Calculated properties

compound, symmetry, system, measured, method, volume [Å³ per atom]
Fe2PtNi, Pmm2, -1.5% biaxial strain in the (010) plane, -, DFT-PBEsol, 11.9
Ba2HgZnO4, P4/mmm, -2% biaxial strain in the (001) plane, -, DFT-PBE, 18.8
CdZnSSe, P3m1, -1.6% uniaxial strain along [0001], -, Stillinger-Weber (force field), 23.4
RbKZn2F6, Fm-3m, -, -, SevenNet-l3i5 (machine-learned potential), 14.4
CoNiAl2, Pm, -, -, DFT-PBE, 11.9
aluminum orthotantalate, P-4m2, -, AlTaO4 (C2/m): volume 11.73 Å³/atom (diffraction), DFT-PBE, 10.0
ordered Sc0.6Al0.4N, I4/mmm, -, -, DFT-PBEsol, 10.2
ordered Zr0.5Ti0.5Si, P2_1/m, -, -, WC, 16.1